Computed values

Compound	Symmetry	System	Functional	Remark	Result	measured
AlLuPd	Pnma	+1.5% uniaxial strain along [001]	DFT-r2SCAN	-	average volume per atom 18.9 Å³ per atom	-
AsCoNi	F-43m	-	DFT-r2SCAN	-	longitudinal sound speed in the polycrystalline material 5.505 km s⁻¹; S-wave velocity of the polycrystalline material 2.467 km s⁻¹; θD^el 353.3 K	-
NiOsPtRh	Pmmm	-	SevenNet-0 (machine-learned potential)	-	Voigt–Reuss–Hill shear modulus 70.69 GPa; Hill Young's modulus EH 195.1 GPa; Poisson's ratio νH in the Hill approximation 0.380; longitudinal sound speed in the polycrystalline material 4.718 km s⁻¹; S-wave velocity of the polycrystalline material 2.079 km s⁻¹; θD^el 290.7 K	-
CoSiTi	Pnma	-	DFT-PBEsol	doubtful: two programs disagree under PBEsol	extinction coefficient k at 589 nm 3.480	-
BrSbSe	P63mc	on the lattice of SbSeCl	r²SCAN+D3(BJ)	-	second-order elastic constant C33 53.41 GPa; second-order elastic constant C44 18.97 GPa; Poisson's ratio νH in the Hill approximation 0.300	-
Cs3GaO6Tl2	C2/m	+1.5% biaxial strain in the (010) plane, other dimensions held	DFT-HSE06	-	nearest-neighbor distance averaged over all atoms 2.369 Å; smallest first-neighbour distance of cesium 2.982 Å; d_max from Cs to its first coordination shell 3.458 Å	-
CaGeIn2O6	R-3	-	DFT-PBEsol	doubtful	mh* (harmonic average over directions) 2.610 m_0	-
GeNSc2	P63/mmc	-	DFT-r2SCAN	-	near-Fermi-level density of states (DOS, window half-width ≈ 0.2 eV) 0.277 states/eV per atom	-
Co2Ga2Yb	I4/mmm	-	DFT-r2SCAN	-	average volume per atom 15.9 Å³ per atom	-
OScSi	R-3m	-	DFT-PBEsol	-	average volume per atom 14.4 Å³ per atom	-
NiAs-type SV	-	at 5 GPa	DFT-r2SCAN	-	average volume per atom 12.9 Å³ per atom	SV (P63/mmc) at ambient pressure: volume 14.21 Å³/atom (diffraction)
IrRh3	Pm-3m	-	DFT (LDA)	-	theoretical band-gap energy 0.00 eV	-
MoP2	C2/m	+1.2% uniaxial strain along [001]	DFT-r2SCAN	-	average volume per atom 14.7 Å³ per atom	-
GaMg2O6Pd	R3	-	SevenNet-l3i5 (machine-learned potential)	-	lowest Γ-point phonon frequency excluding acoustic modes (imaginary reported as negative) 166.4 1/cm	-
CuFe2Zr3	Cmmm	+1% biaxial strain in the (001) plane	DFT-PBEsol	-	theoretical band-gap energy 0.00 eV	-
CdHgSeTe	Pmm2	-	Stillinger-Weber (force field)	-	lowest Γ-point phonon frequency excluding acoustic modes (imaginary reported as negative) 71.47 1/cm	-
NiCu4Al2	R-3m	-	EAM (force field)	doubtful: it relaxed to a cell whose proportions differ from the given one's by over 8%; without LO-TO splitting	maximum zone-center phonon frequency (no LO-TO splitting) 280 1/cm	-
HfSTe	P-6m2	on the lattice of ReSTe	rev-vdW-DF2	-	near-Fermi-level density of states (DOS, window half-width ≈ 0.2 eV) 0.744 states/eV per atom	-
C2CoO6Pb	R-3m	-	SevenNet-l3i5 (machine-learned potential)	-	Voigt–Reuss–Hill shear modulus 19.69 GPa; Hill Young's modulus EH 54.73 GPa; second-order elastic constant C11 174.4 GPa; second-order elastic constant C12 88.40 GPa; second-order elastic constant C13 45.96 GPa; second-order elastic constant C33 92.21 GPa	-
Li7Pt	Fm-3m	-	MS-B86bl	doubtful: the k-mesh, or the interpolation on it, may be too coarse	near-Fermi-level density of states (DOS, window half-width ≈ 0.2 eV) 0.345 states/eV per atom	-
BrClIY	P-1	-1% uniaxial strain along [010]	r²SCAN+D3(BJ)	-	theoretical band-gap energy 2.91 eV	-
FeHf2Ni9	P4/mmm	-	HISS	-	magnetization M 0.50 Bohr magnetons per atom	-
AgLiP2Sr2	Pmm2	-	SCAN+rVV10	doubtful: it includes the strain energy of another functional's geometry	E_form -0.96 eV per atom	-
Ba2PdO3	Immm	-	DFT-PBEsol	-	average volume per atom 17.2 Å³ per atom	volume 17.39 Å³/atom (diffraction)